With DFT-HSE06, we obtain for rhombohedral Al3As6Ga4N (space group R3m, #160) a density of 4.650 g/cc, a mean distance to the closest neighbouring atom of 2.340 angstrom, an a-axis length of 3.899 angstrom, a cell length c of 66.98 angstrom and an average nearest-neighbor distance at the 4-coordinate N site of 2.210 angstrom.
Calculations on orthorhombic CF4 (carbon tetrafluoride) (space group Fdd2, #43) with r2SCAN+D3(BJ) yield an E_form of -2.0 eV atom⁻¹.
With MS1, we obtain for Pt4NiCuGa2 (space group P4/mmm) a calculated band gap of 0.0 eV.
Calculations on PbVF6 (space group R-3) (on the lattice of PbMoF6) with DFT-HSE06 yield a largest local magnetic moment (spin contribution) of 0.964 μ_B.
Calculations on β-mercury sulfide (+1.5% biaxial strain in the (001) plane) with MS2 yield a volume of 26 Å³ per atom. In the lab, unstrained HgS (F-43m) shows a volume of 25.05 Å³/atom (diffraction).
Calculations on rhombohedral Co2Mo2Nb3 (space group R-3m, #166) with DFT-r2SCAN yield a density of 9.101 g/cc, a mean distance to the closest neighbouring atom of 2.665 angstrom, an a-axis length of 4.459 angstrom, a cell length c of 18.71 angstrom and an average nearest-neighbor distance at the 14-coordinate Co site of 2.891 angstrom.
With DFT (LDA), we obtain for rhombohedral AlIn4N4Sb (space group R3m, #160) (+2% biaxial strain in the (0001) plane, other dimensions held) an electronic DOS in a window of about ±0.2 eV centered on the Fermi energy of 0.164 states/eV per atom.
With DFT-r2SCAN, we obtain for hexagonal Ga2N6Na3Sc3 (space group P-6, #174) (+0.8% biaxial strain in the (0001) plane) a lattice strain Δd/d0 of the (0001) planes of -0.360 %.